{"formula": "Mg2CdZn3Se6", "sg": "P31m, no. 157", "xc": "DFT-LDA", "average volume per atom [A^3/atom]": 23.7}
{"formula": "(11-20)-oriented ordered InP0.5As0.5 surface", "sg": "P3m1, no. 156", "case": "6.3 Å thick film", "xc": "PET-OMat-S (machine-learned potential)", "surface energy [J/m^2]": 0.47}
{"formula": "SiGeC4N8", "sg": "P-43m", "xc": "WC", "average volume per atom [A^3/atom]": 22.3}
{"formula": "Bi2TeSe2", "sg": "C2/m", "experiment": "Bi2TeSe2 (R-3m): volume 29.43 Å³/atom (diffraction)", "xc": "PET-MAD-S 1.6+D3(BJ) (machine-learned potential)", "average volume per atom [A^3/atom]": 30.7}